Measurements on MgSiP2 (I-42d) find a band gap of 2.34 eV (chalcopyrite, UV-vis-NIR transmittance). chalcopyrite magnesium silicon phosphide [I-42d] was studied in DD-r2SCANH, where its calculated band gap equals 2.23 eV.

Within HSEsol, Li2Be2PSb [P4mm] (on the lattice of Li2Be2PAs) is found to have a calculated band gap of 0.93 eV.

Within hybrid DFT (HSE06), Hf3RuCN3 [Pm-3m] is found to have a calculated band gap of 0.00 eV.

Mn3FeAl4 [P4/mmm] (+3% biaxial strain in the (110) plane) was studied in HSE03 (remark: doubtful: it relaxed to a cell whose proportions differ from the given one's by over 8%), where its calculated band gap equals 0.00 eV.

SnBi4S7 [P-3m1] was studied in hybrid DFT (HSE06), where its calculated band gap equals 1.12 eV.

K2LiAlH6 [Fm-3m] (+1.6% biaxial strain in the (001) plane, other dimensions held) was studied in DFT (LDA), where its calculated band gap equals 2.03 eV.

BaHgS2 [R-3m] was studied in evGW0@r2SCAN, where its calculated band gap equals 4.45 eV.

RhCuAl2 [P4/mmm] was studied in HSE03, where its calculated band gap equals 0.00 eV.

GeSiC [P3m1] (-3% uniaxial strain along [0001], other dimensions held) was studied in hybrid DFT (HSE06), where its calculated band gap equals 0.00 eV.

TiRhCu [C2/c] (+1.5% biaxial strain in the (010) plane) was studied in hybrid DFT (HSE06), where its calculated band gap equals 0.00 eV.

ordered Ge0.75Si0.25 [R3m] (-1% biaxial strain in the (0001) plane) was studied in DFT (r2SCAN), where its calculated band gap equals 0.54 eV.

Cu2HgSiSe4 [I-42m] was studied in rev-vdW-DF2, where its calculated band gap equals 0.00 eV.

Within LDA (VWN), Al3BN4 [P-43m] is found to have a calculated band gap of 3.28 eV.

Within r2SCAN+D3(BJ)-ATM, Si2CN4 [Aea2] is found to have a calculated band gap of 4.95 eV.

Ga3BP3Sb [Amm2] was studied in HSE12s+SOC, where its calculated band gap equals 1.41 eV.

Within hybrid DFT (HSE06), Sr2Au [I4/mcm] is found to have a calculated band gap of 0.00 eV.

HfMo2NbN4 [Pmm2] was studied in hybrid DFT (HSE06), where its calculated band gap equals 0.00 eV.

Within SCAN, Li2ScBiTe4 [P2/m] is found to have a calculated band gap of 1.32 eV.

NbRuNiCu [P-1] was studied in hybrid DFT (HSE06), where its calculated band gap equals 0.00 eV.

Mg3In2Se6 [R3] was studied in evGW0@r2SCAN, where its calculated band gap equals 2.60 eV.

Within optB88-vdW, SrCa3Ru4P4 [I4mm] is found to have a calculated band gap of 0.00 eV.

KAlMo2O8 [P-3m1] was studied in hybrid DFT (HSE06), where its calculated band gap equals 5.60 eV.

Within revM11, Rb2AuBr [R-3m] is found to have a calculated band gap of 7.11 eV.

Within DFT (r2SCAN), CuAg2C3N3S3 [Cm] is found to have a calculated band gap of 2.38 eV.

Within rVV10, Sr4BiTeSBr [I-4m2] is found to have a calculated band gap of 0.93 eV.

ordered Sr0.5Ca0.5Hg2 [Cm] was studied in r2SCAN-L, where its calculated band gap equals 0.00 eV.

ZrAgCuSn [F-43m] was studied in hybrid DFT (HSE06), where its calculated band gap equals 0.00 eV.

Within RS-DDH, TiSi2C3 [P3m1] (+0.5% biaxial strain in the (10-10) plane) is found to have a calculated band gap of 1.72 eV.

In experiments on unstrained InSbSe3 (α, orthorhombic), the band gap is 1.1 eV. InSbSe3 [Cmc21] (-3% uniaxial strain along [100]) was studied in HSE06+D3(BJ), where its calculated band gap equals 0.93 eV.

Si3GeTe4I4 [P1] was studied in HSE12s, where its calculated band gap equals 1.44 eV.

RuPt2AuAl2 [P-4m2] (on the lattice of RuPt2CuAl2) was studied in hybrid DFT (HSE06), where its calculated band gap equals 0.00 eV.

WPt3 [Pmmm] was studied in hybrid DFT (HSE06), where its calculated band gap equals 0.00 eV.